DFT results

Crystal & Symmetry & System & Method & Remark & Result & experiment \\
\hline
Fe6CoGe & P4/mmm & neutral Fe-on-Ge antisite, 32-atom cell & GGA-PBEsol & - & density of states within about 0.4 eV of the Fermi level 0.811 states/eV per atom; spin polarisation near the Fermi level -9.22 %; net spin moment of the cell 63.29 μB; largest spin moment on one atom 2.401 μB & - \\
Ta4ZnGaC2 & P-6m2 & (11-20) surface, 6.2 Å film & r²SCAN+SOC & doubtful: it includes the strain energy of another functional's geometry & surface energy 2.71 J/m² & - \\
chalcopyrite CuGaTe$_2$ & - & Se atom occupying a Cu lattice site, sublattice concentration 1/16 & GGA-PBEsol & doubtful & net spin moment of the cell 0.266 μB; largest spin moment on one atom 0.095 μB & - \\
rhombohedral Ta$_2$V$_3$Ni & R$\bar{3}$m, No. 166 & Mo atom occupying a Ta lattice site, sublattice concentration 1/8 & BEEF-vdW & - & density of states within about 0.4 eV of the Fermi level 1.147 states/eV per atom & - \\
orthorhombic NbV$_2$C & Cmcm, No. 63 & (010) slab, 4.4 Å slab & r²SCAN+D3(BJ)-ATM & - & work function 3.87 eV & - \\
orthorhombic PtCo$_3$ & Fmmm, No. 69 & - & GGA-PBEsol & - & lattice constant a 5.108 Å; lattice constant b 5.109 Å; lattice constant c 7.187 Å; density 13.17 g/cm³; mean distance to the nearest neighbour 2.548 Å; mean distance from Co to its 12 nearest neighbours 2.550 Å & - \\
AuIn3 & Pmmn & - & TM & doubtful & density of states within about 0.2 eV of the Fermi level 0.411 states/eV per atom & - \\
rock salt ScAs & Fm$\bar{3}$m, No. 225 & (001) slab, 8.1 Å slab & SOGGA & - & work function 4.16 eV & - \\
monoclinic TiTa$_2$C$_2$ & C2/c, No. 15 & - & GGA-PBEsol & - & lowest optical phonon at the zone centre (negative if imaginary) 105.9 cm⁻¹ & - \\
orthorhombic Hg$_4$ZnSe$_4$Te & Imm2, No. 44 & (100) slab, 8.6 Å slab & PBEsol+D3(BJ) & - & ionization energy 5.40 eV & - \\
Ca8Bi5S & I-4 & neutral Ca vacancy (9-fold site), 28-atom cell & GGA-PBEsol & - & density of states within about 0.4 eV of the Fermi level 0.149 states/eV per atom & - \\
LaZnAs2 & - & (100) film, about 8 Å thick (on the ordered crystal's own axes), with Cd for the outermost Zn & r²SCAN & - & work function 4.05 eV & - \\
Cs2CuAuBr6 & I4/mmm & - & r²SCAN+rVV10 & doubtful: it includes the strain energy of another functional's geometry & formation energy -1.24 eV per atom & - \\
chalcopyrite CdGeP$_2$ & I$\bar{4}$2d, No. 122 & - & MS-PBEl & - & formation energy -0.09 eV per atom & formation enthalpy -97.2 kJ/mol \\
orthorhombic Rh$_2$Pt & Pnma, No. 62 & neutral Rh on the Pt site, in the rhodium-rich limit, using a cell of 24 atoms & BEEF-vdW & doubtful: it includes the strain energy of another functional's geometry & formation energy -0.06 eV & - \\
HgZnSeTe & P3m1 & neutral Te interstitial, 32-atom cell, from the pure elements & mBEEF & doubtful: it includes the strain energy of another functional's geometry & formation energy 3.31 eV & - \\
cubic LiHfRhPb & F$\bar{4}$3m, No. 216 & - & ωB97X & - & calculated band gap 5.43 eV & - \\
Nb11W & Immm & - & HSE & - & density of states within about 0.4 eV of the Fermi level 1.102 states/eV per atom & - \\
tetragonal Co$_2$Fe & I4/mcm, No. 140 & - & MEAM (force field) & - & volume 12.3 Å³ per atom & - \\
tiemannite (HgSe) & - & Co atom occupying a Hg lattice site, 6.25% Co doping & HSE & doubtful: the moment doesn't fit the electron count, so bands are partly filled on this k-mesh & calculated gap between filled and empty levels 0.000 eV; net spin moment of the cell 2.75 μB; largest spin moment on one atom 2.610 μB & - \\
stannite-type Cu$_2$ZnSiTe$_4$ & - & vanadium atom occupying a Si lattice site, sublattice concentration 1/4 & r²SCAN+rVV10 & - & substitution energy -0.27 eV & - \\
hexagonal Sc$_6$AgTe$_2$ & P$\bar{6}$2m, No. 189 & neutral Ag on the Te site, supercell of 27 atoms & HISS & - & density of states within about 0.4 eV of the Fermi level 0.744 states/eV per atom & - \\
triclinic BaNi$_3$Ga$_2$ & P$\bar{1}$, No. 2 & Sr atom occupying a Ba lattice site, sublattice concentration 1/4 & r²SCAN & - & lattice constant a 4.203 Å; lattice constant b 7.527 Å; mean distance from the doped site to its 16 nearest neighbours 3.500 Å; change in volume per atom -1.879 % & - \\
trigonal Na$_2$TiF$_6$ & P$\bar{3}$1m, No. 162 & - & LDA & - & volume 12.1 Å³ per atom & Na2TiF6 (P-3m1): volume 13.93 Å³/atom (diffraction) \\
orthorhombic TiS$_3$ & Cmcm, No. 63 & isolated sheet, 1-layer & r²SCAN+D3(BJ) & - & ionization energy 5.57 eV & - \\
tetragonal RhPt$_2$Al$_3$ & P4/mmm, No. 123 & (110) slab, 6.2 Å slab & v2-sregTM & - & density of states within about 0.2 eV of the Fermi level 0.461 states/eV per atom & - \\
orthorhombic CaCu$_2$O$_3$ & Pmmn, No. 59 & H atom occupying an O lattice site (4-fold site), 4.17% H doping & HSE & doubtful: the cells may differ in a second way, such as a distortion that only some of them made, so their differences needn't come from the stated change & density of states within about 0.4 eV of the Fermi level 0.153 states/eV per atom & - \\
monoclinic Ta$_4$Nb$_3$VC$_8$ & P2/m, No. 10 & neutral vanadium on the Nb site (site 1 of 2), supercell of 32 atoms & GGA-PBEsol & - & density of states within about 0.4 eV of the Fermi level 0.385 states/eV per atom & - \\
HfZr3WC5 & R3m & neutral C vacancy (site 4 of 5), 30-atom cell, from the pure elements & HSE & doubtful: it includes the strain energy of another functional's geometry & formation energy -0.56 eV & - \\
monoclinic Hf$_2$CoAu & P2$_1$/m, No. 11 & - & HSE & - & calculated band gap 0.00 eV & - \\
trigonal Ga$_8$P$_3$As$_2$Sb$_3$ & P3m1, No. 156 & neutral Sb on the P site (site 3 of 3), supercell of 48 atoms & r²SCAN & - & calculated gap between filled and empty levels 0.000 eV & - \\
trigonal LaScNi$_2$Ga$_2$ & P$\bar{3}$m1, No. 164 & (10$\bar{1}$0) slab, 3.7 Å slab & r²SCAN & - & density of states within about 0.2 eV of the Fermi level 0.866 states/eV per atom & - \\